Computed values

cubic AgCu (Pm-3m, #221) by optB88-vdW => ΔEf 0.12 eV/atom
tetragonal Sc2NiAl (P4/mmm, #123) by r2SCAN => average volume per atom 17.5 Å³ per atom
cubic Sr2AuCu (Fm-3m, #225) by PBEsol => ΔEf -0.29 eV/atom
cubic manganese hexafluorotitanate (MnTiF6) (Fm-3m, #225), +1% uniaxial strain parallel to [111] by PBEsol+U => largest local magnetic moment (spin contribution) 4.252 μB, total energy per atom referenced to zero strain 0.082 meV/atom, uniaxial normal stress (compression negative) 0.211 GPa
Y4Si2N (I4/mmm) by PET-OMAD-S (machine-learned potential) => VRH shear modulus G 53.61 GPa, Young's modulus E in the Hill approximation 133.2 GPa, elastic modulus C11 191.8 GPa, elastic modulus C12 31.46 GPa, elastic modulus C13 41.87 GPa, elastic modulus C33 163.4 GPa
trigonal GaAl5SbAs5 (P3m1, #156) by HSEsol => average volume per atom 23.4 Å³ per atom
orthorhombic Ti6Nb3NiPd2 (Cmmm, #65), +2.25% shear deformation between [100] and [001] by PBEsol (remark: without LO-TO splitting) => highest optical phonon frequency at Γ 272 1/cm
hexagonal Ca3IrAl3Si2 (P-62m, #189) by r2SCAN => ΔEf -0.61 eV/atom
rhombohedral barium cyanamide (BaCN2) (R-3m, #166) by PBEsol (remark: without LO-TO splitting) => highest optical phonon frequency at Γ 2008 1/cm [experimental value: BaCN2 (tetragonal, I4/mcm): highest zone-centre phonon 1960 cm⁻¹ (powder, FT-IR)]
tetragonal SrMg2PAs (I4mm, #107) by r2SCAN => calculated band gap 0.96 eV
orthorhombic HfTiNiSi3 (Amm2, #38) by HSE12s => calculated band gap 0.00 eV
rock salt cesium fluoride, -0.8% uniaxial strain parallel to [001] by rSCAN => electron band mass 0.41 mₑ
BeO (P63/m), at 4.5 GPa by Tersoff (force field) => average volume per atom 9.1 Å³ per atom [experimental value: BeO (P63mc) at ambient pressure: volume 6.90 Å³/atom (diffraction)]
Ca3AuN (Pm-3m) by r²SCAN+SOC => D(E) averaged from about 0.2 eV below to about 0.2 eV above EF 0.420 states/eV per atom
monoclinic indium monoselenide (InSe) (C2/m, #12) by rVV10 => ΔEf -0.46 eV/atom [experimental value: InSe (phase not stated): formation enthalpy -28 kcal/mol (298 K)]
tetragonal Mg2AgAlSe4 (I-42m, #121), +2.4% biaxial strain parallel to (001), zero out-of-plane strain by r2SCAN => static εr 7.9
triclinic As4S3O (P1, #1), +3% biaxial strain parallel to (001), zero out-of-plane strain by HSE06+D3(BJ) => calculated band gap 0.71 eV
trigonal TiHfAu (P-3m1, #164) by vdW-DF-cx => ΔEf -0.23 eV/atom
monoclinic Na2ZnSnSeS3 (Cm, #8) by PBEsol => minimum optical phonon frequency ω_min at the Γ point (imaginary modes negative) 58.75 1/cm
cubic Ta2CrRu (Fm-3m, #225) by HSE06 => D(E) averaged from about 0.2 eV below to about 0.2 eV above EF 0.197 states/eV per atom, average vF 4.732 10⁵ m/s
rhombohedral Ga5PAs3Sb (R3m, #160), +2.25% uniaxial strain parallel to [11-20] by r2SCAN (remark: without LO-TO splitting) => highest optical phonon frequency at Γ 356 1/cm
orthorhombic VWB4 (Immm, #71) by PBEsol+SOC => D(E) averaged from about 0.2 eV below to about 0.2 eV above EF 0.455 states/eV per atom
cubic Zn3HgS4 (P-43m, #215) by rev-vdW-DF2 => ΔEf -0.73 eV/atom
orthorhombic MnIr2 (Cmmm, #65) by PBEsol => polycrystalline longitudinal sound velocity 4.923 km s⁻¹, polycrystalline transverse sound velocity 3.177 km s⁻¹, θD from elastic constants 439.3 K